Simulation summary

Crystal; Space group; System; Method; Cell volume per atom [Å^3/atom]; experiment
Mg3Zn4O7; R3m; +1% biaxial strain in the (11-20) plane; rigid-ion Morse (force field); 12; -
PbSi4C3Ge2; P3m1; -; MACE-MPA-0 (machine-learned potential); 16; -
Li2FeNiO4 (lithium iron nickel oxide); I-4m2; ε_biax = -1.6% in the (110) plane; SevenNet-0 (machine-learned potential); 9; -
intermetallic NbMoCo2; Cmmm; -; DFT-PBEsol; 13; -
Sn5MgO6; P4mm; -; rev-vdW-DF2; 18; -
CdHgZn2S4 (cadmium mercury zinc sulfide); Cm; ε_biax = -3% in the (100) plane; AM05; 22; -
rock salt CsI; -; ε_biax = +1.5% in the (001) plane; DFT-PBEsol; 57; unstrained CsI (Pm-3m): volume 47.62 Å³/atom (diffraction)
YScAl2O6; P21/c; at 7.5 GPa; DFT-PBEsol; 11; -
Pb2HfTiO6; Pmm2; -1% uniaxial strain along [010]; SevenNet-l3i5 (machine-learned potential); 14; -
sphalerite (ZnS); -; ε_biax = +2% in the (111) plane; Stillinger-Weber (force field); 20; unstrained ZnS (F-43m): volume 19.78 Å³/atom (diffraction)
Y2MnP3 (yttrium manganese phosphide); P63/mmc; -; DFT-PBE; 18; -
HTaO3; R-3c; -; BLYP; 9; -
RuIrO4 (ruthenium iridium oxide); P21/c; ε_biax = -4.5% in the (001) plane; DFT-r2SCAN; 9; -
intermetallic Ti2TaW3; P3m1; -; EAM (force field); 17; -
intermetallic Fe2PtNi9; P4/mmm; -; DFT-PBEsol; 11; -
Al5InWO12 (aluminum indium tungsten oxide); P1; -; SevenNet-l3i5 (machine-learned potential); 10; -